Calculated properties

We ran r2SCAN on a MnFeB(001) slab [C2/m, No. 12] and found that its surface energy is 2.33 J/m².
When Ba$_{3}$Sc$_{2}$WO$_{9}$ [P-3m1, No. 164] is calculated with r2SCAN, the density is 6.56 g/cm³, the energy above competing phases is -46 meV/atom and the cohesive energy is 6.51 eV/atom.
We ran r2SCAN on ScCrC$_{2}$ [P6$_{3}$/mmc, No. 194] and found that its shear modulus is 140 GPa and its Young's modulus is 338 GPa.
When LaGa$_{2}$ [P6/mmm, No. 191] is calculated with r2SCAN, the energy of formation is -0.82 eV per atom. Experiment gives it a formation enthalpy of -207 kJ/mol, or -0.7151 eV/atom (298.15 K, liquid gallium solution calorimetry).
When RaCaF$_{4}$ [Cmc2$_{1}$, No. 36] is calculated with HSE06, the theoretical band gap is 8.25 eV.
When a TaNb$_{12}$In$_{3}$(111) slab [Fm-3, No. 202] is calculated with r2SCAN, the work function is 3.91 eV.
We ran r2SCAN on a Hf$_{8}$C$_{5}$(01-12) slab [R-3m, No. 166] and found that its surface energy is 2.03 J/m².
When MnCo$_{5}$ [P-3m1, No. 164] is calculated with r2SCAN, the theoretical band gap is 0.00 eV.
We ran r2SCAN on a BeCdSn$_{2}$As$_{4}$(110) slab [I-4, No. 82] and found that its surface energy is 0.66 J/m².
When CdP2 [Pna21] is calculated with MPB, on r2SCAN with the gap of HSE06, the least pitch of two waveguides at 1550 nm is 1257 nm.
When Tl2Te3O7 [P-1] is calculated with HSE06, the theoretical band gap is 3.86 eV.
When L21 Au$_{2}$HfIn is calculated with PBEsol, the shear modulus is 29 GPa and the Young's modulus is 82 GPa.